Calculated properties

crystal & symmetry & functional & mean atomic volume [Å³ per atom] & measured \\
\hline
NiAs-type PtSn & P63/mmc & DFT (PBEsol) & 20 & volume = 19.91 Å³/atom (diffraction) \\
In$_{3}$ScN$_{4}$ & No. 221 & DFT (PBEsol) & 12 & - \\
beta-elemental tin & No. 141 & DFT (PBE) & 28 & volume = 27.05 Å³/atom (diffraction) \\
α-elemental chromium & - & DFT (PBE) & 11 & volume = 11.99 Å³/atom (diffraction) \\
Cr$_{2}$CaS$_{4}$ & No. 227 & DFT (PBE) & 21 & - \\
Mg2Zn3O5 & Imm2 & DFT (PBE) & 12 & - \\
ZrHfS$_{4}$ & No. 12 & MACE-MPA-0+D3(BJ) (machine-learned potential) & 22 & - \\
AgBiMo2O8 & I-4 & PBEsol+U & 13 & - \\
MgZn3O4 & Pm-3m & PET-OMat-S (machine-learned potential) & 10 & - \\
InGaO3 & Cm & SevenNet-0 (machine-learned potential) & 13 & InGaO3 (P63/mmc): volume = 11.42 Å³/atom (diffraction) \\
MoSeTe & P63mc & PBE+D3(BJ) & 22 & - \\
Ga2AlB2P5 & R3m & DFT (PBE) & 17 & - \\
Cd$_{3}$MgO$_{4}$ & No. 221 & PET-OMat-S (machine-learned potential) & 13 & - \\
InAgRb$_{2}$Cl$_{6}$ double perovskite & - & revPBE & 31 & - \\
L12 AgCu$_{3}$ & - & r2SCAN meta-GGA & 13 & - \\
CsTlI2Br & P4/mmm & DFT-LDA & 42 & - \\
TiCa$_{2}$GeN$_{4}$ & No. 82 & vdW-DF-C09 & 14 & - \\
CdSe$_{2}$O$_{5}$ & No. 15 & CHGNet 0.3.0+D3(BJ) (machine-learned potential) & 15 & volume = 14.89 Å³/atom (298 K, diffraction) \\
Mg3ZnTe4 & P63mc & DFT (PBE) & 33 & - \\
Au$_{2}$As$_{3}$ & No. 12 & DFT (PBEsol) & 22 & - \\
Be$_{4}$SeS$_{3}$ & No. 215 & BLYP & 16 & - \\
SnSiS$_{3}$ & No. 161 & PET-OMAD-S (machine-learned potential) & 26 & - \\
Ag (metallic silver) & No. 166 & PET-MAD-S 1.6 (machine-learned potential) & 17 & Ag (Fm-3m): volume = 16.87 Å³/atom (diffraction) \\
In5GaBAlP8 & Pm & DFT (PBEsol) & 22 & - \\